First-principles data

LiNiSi2 (Cmcm, orthorhombic) by MACE-MPA-0 (machine-learned potential) (remark: doubtful: it relaxed to a cell whose proportions differ from the given one's by over 8%) -> bulk modulus 68 GPa
Al2Sn2Sr3 (Immm, orthorhombic), +4.5% biaxial strain in the (001) plane by PBEsol -> lattice constant a 4.662 Å, lattice constant b 5.107 Å, lattice constant c 19.40 Å, density 3.986 g/cm³, mean distance to the nearest neighbour 3.008 Å, shortest distance from Sn to its first shell of neighbours 2.764 Å [observed: Al2Sn2Sr3 (Immm): a = 4.465, b = 4.944, c = 19.795 Å (diffraction, on the paper's own axes)]
LiNaNbO6Ta (R3, rhombohedral) by PBEsol -> theoretical band gap 3.2 eV
FeMnNi9Pt (P4mm, tetragonal) by PBE -> density of states within about 0.4 eV of the Fermi level 1.126 states/eV per atom, spin polarisation near the Fermi level -40.13 %, largest spin moment on one atom 3.254 μB
C3Hf2NZr2 (R3m, rhombohedral), +3% uniaxial strain along [0001] by PBEsol -> density of states within about 0.2 eV of the Fermi level 0.174 states/eV per atom, energy relative to the unstrained cell 14.30 meV/atom, uniaxial stress, positive in tension 12.64 GPa
rock-salt ZrN (Fm-3m) by PBE -> volume 12 Å³ per atom [observed: volume = 11.99 Å³/atom (diffraction)]
NiTeSe (P3m1), +2% uniaxial strain along [0001] by PBE -> density of states within about 0.2 eV of the Fermi level 0.527 states/eV per atom, mean Fermi velocity 4.940 10⁵ m/s, energy relative to the unstrained cell 1.442 meV/atom, uniaxial stress, positive in tension 0.913 GPa
HfO6Pb2Sn (P4/mmm, tetragonal) by PET-OMAD-S (machine-learned potential) -> volume 14 Å³ per atom